We ran PBE on hexagonal Eu(OH)Cl (space group P63mc) and found that its calculated min. direct gap is 0.19 eV.
We ran HSE06 on CaHfMoO6 (space group P21212) and found that its calculated min. direct gap is 4.55 eV.
When orthorhombic TlRaCl3 (space group Pnma) is calculated with HSE06, the calculated min. direct gap is 5.16 eV.
We ran PBE on monoclinic AgHgSbTe3 (space group Cc) and found that its calculated min. direct gap is 0.53 eV.
We ran r²SCANh on trigonal SrZn2As2 (space group P-3m1) and found that its calculated min. direct gap is 1.23 eV and its calculated density is 5.48 g/cm3.
When LiIrS2 (space group P-3m1) is calculated with HSE06, the calculated min. direct gap is 2.38 eV and the calculated density is 6.94 g/cm3.
When triclinic CuRe3Te4Br2 (space group P-1) is calculated with HSE06, the calculated min. direct gap is 1.60 eV.
When orthorhombic Pb3O4 (space group Pbam) is calculated with HSE06, the calculated min. direct gap is 2.45 eV.
We ran r²SCAN+U+rVV10 on tetragonal Cs2VCl5 (space group P4/mmm) and found that its calculated min. direct gap is 1.78 eV.
When tetragonal BaWO4 (space group I-4) is calculated with PBE0, the calculated min. direct gap is 7.49 eV, the calculated density is 6.62 g/cm3 and the signed distance to the hull of all other phases (positive above) is 169 meV atom⁻¹. As measured, BaWO4 (tetragonal, I41/a) has a density of 6.35 g/cm³.
When Ag2SeO4 (space group Fddd) is calculated with HSE06, the calculated min. direct gap is 2.54 eV, the calculated density is 5.55 g/cm3 and the signed distance to the hull of all other phases (positive above) is -67 meV atom⁻¹.
When Ca3WO6 (space group R3) is calculated with HSE06, the calculated min. direct gap is 5.08 eV.
We ran HSE06 on CsIO3 (space group R3m) and found that its calculated min. direct gap is 4.11 eV. In experiments on it, the band gap is 4.2 eV (powder).
We ran r²SCAN+U on monoclinic MgFeMo2O8 (space group C2/c) and found that its calculated min. direct gap is 1.19 eV.
We ran HSEsol on CsK2Bi (space group Fm-3m) and found that its calculated min. direct gap is 1.01 eV, its calculated density is 4.27 g/cm3 and its signed distance to the hull of all other phases (positive above) is -7 meV atom⁻¹.
When orthorhombic NaVCl3 (space group Pnnm) is calculated with PBE, the calculated min. direct gap is 1.60 eV.
We ran r²SCAN+rVV10 on tetragonal KSn2Cl5 (space group I4/mcm) and found that its calculated min. direct gap is 3.29 eV.
We ran r²SCAN+rVV10 on orthorhombic CsLiMn2As2 (space group Pmmn) and found that its calculated min. direct gap is 0.67 eV.
We ran PBE0 on trigonal K2TiF6 (space group P-3m1) and found that its calculated min. direct gap is 8.05 eV, its calculated density is 2.93 g/cm3 and its signed distance to the hull of all other phases (positive above) is 10 meV atom⁻¹. As measured, it has a density of 3.012 g/cm³ (trigonal).
We ran HSE06 on NiZr2S4 (space group Cm) and found that its calculated min. direct gap is 0.72 eV.
When monoclinic Cs2PdBiAs (space group P21/m) is calculated with HSE06, the calculated min. direct gap is 1.55 eV.
When orthorhombic LiAl3Cr2O8 (space group Imm2) is calculated with r²SCAN+U, the calculated min. direct gap is 3.83 eV.
We ran r²SCAN+U+rVV10 on rhombohedral Ag2MoCl6 (space group R-3) and found that its calculated min. direct gap is 0.66 eV.
We ran HSE06 on tetragonal CsSrTeCl (space group P4/nmm) and found that its calculated min. direct gap is 2.84 eV.
We ran HSE06 on perovskite CsCaH3 (space group Pm-3m) and found that its calculated min. direct gap is 4.30 eV.
We ran HSE06 on tetragonal Rb2CdSi4S10 (space group I-4) and found that its calculated min. direct gap is 4.43 eV.
We ran HSE06 on orthorhombic BaSr2Cl6 (space group Immm) and found that its calculated min. direct gap is 6.77 eV.
We ran r²SCAN+U+rVV10 on CoMnF4 (space group I41md) and found that its calculated min. direct gap is 3.36 eV.
We ran r²SCAN+U on Mn3O2(PO4)2 (space group P-1) and found that its calculated min. direct gap is 1.09 eV.
We ran HSE06 on tetragonal Cs2PdI2Cl4 (space group I4/mmm) and found that its calculated min. direct gap is 1.70 eV.
We ran r²SCANh on Li7Ge2O6F3 (space group R-3) and found that its calculated min. direct gap is 7.09 eV, its calculated density is 3.92 g/cm3 and its signed distance to the hull of all other phases (positive above) is 0 meV atom⁻¹.
We ran HSE06 on tetragonal PbThO4 (space group I41/a) and found that its calculated min. direct gap is 3.02 eV, its calculated density is 9.70 g/cm3 and its signed distance to the hull of all other phases (positive above) is 51 meV atom⁻¹.